Computed values

According to PET-OMAD-S (machine-learned potential), a 2D form of SnTe2 (remark: without LO-TO splitting) has a top zone-centre optical mode of 174 1/cm.

According to LAK, Ge-I (remark: without LO-TO splitting) has a top zone-centre optical mode of 290 1/cm. Experiment gives it a highest zone-centre phonon of 300.6 cm⁻¹ (diamond, Raman).

At the MACE-MPA-0 (machine-learned potential) level, rhombohedral ScInAl2O6 (R3) (remark: without LO-TO splitting) shows a top zone-centre optical mode of 668 1/cm.

At the PET-MAD-S 1.6 (machine-learned potential) level, orthorhombic SnSi2 (Imm2) (remark: without LO-TO splitting) shows a top zone-centre optical mode of 468 1/cm.

At the r²SCAN level, AlBa2NbO6 (P4/mmm) (remark: without LO-TO splitting) shows a top zone-centre optical mode of 684 1/cm.

At the LDA level, LaRu4P12 (Im-3) (remark: without LO-TO splitting) shows a top zone-centre optical mode of 437 1/cm.

At the MACE-MPA-0 (machine-learned potential) level, tetragonal Y2ScAlO6 (P4/mmm) (remark: without LO-TO splitting) shows a top zone-centre optical mode of 813 1/cm.

At the PBEsol level, a 2D form of RuNiCl6 (biaxially strained in plane by -1%) (remark: without LO-TO splitting) shows a top zone-centre optical mode of 334 1/cm.

According to CHGNet 0.3.0 (machine-learned potential), orthorhombic SnPb3S4 (Cmmm) (pressure: 4 GPa) (remark: without LO-TO splitting) has a top zone-centre optical mode of 217 1/cm.

According to GFN1-xTB (tight binding), wurtzite InAs ((11-20) plane strained biaxially by +1%, remaining dimensions unchanged) (remark: without LO-TO splitting) has a top zone-centre optical mode of 224 1/cm. As measured, InAs (P63mc) has a highest zone-centre phonon of 217.2 cm⁻¹ (nanostructure, 78 K, Raman scattering).

According to LDA, monoclinic InSbSeTe2 (P21/m) (remark: without LO-TO splitting) has a top zone-centre optical mode of 178 1/cm.

At the LDA level, Li3Ag (Fm-3m) (remark: without LO-TO splitting) shows a top zone-centre optical mode of 379 1/cm.

According to BLYP, trigonal CrMoN2 (P-3m1) (remark: without LO-TO splitting) has a top zone-centre optical mode of 577 1/cm.

At the MACE-MPA-0 (machine-learned potential) level, tetragonal Ir4NiSi10 (I4/m) (remark: without LO-TO splitting) shows a top zone-centre optical mode of 360 1/cm.

According to PBE, hexagonal Li6PBi (P-6m2) ((0001)-plane biaxial strain: +1.5%) (remark: without LO-TO splitting) has a top zone-centre optical mode of 469 1/cm.

At the PBEsol level, orthorhombic NbMo (Cmmm) ((100)-plane biaxial strain: -1.5%) (remark: without LO-TO splitting) shows a top zone-centre optical mode of 267 1/cm.